Calculated properties

Q: What does r2SCAN give for LiCaCO3F (P-6m2)?
A: The volume is 13.0 Å3/atom.

Q: What does r2SCAN give for ScCo2Pb (Fm-3m)?
A: The volume is 15.6 Å3/atom.

Task: estimate the OFR2 result for MgSO4 (#82).
Answer: volume 16.1 Å3/atom
When MgSO4 (Pnma) is measured, the volume is 11.35 Å³/atom (293 K, diffraction).

Q: What does LDA give for TiCd2 (P4/nmm)?
A: The volume is 18.3 Å3/atom.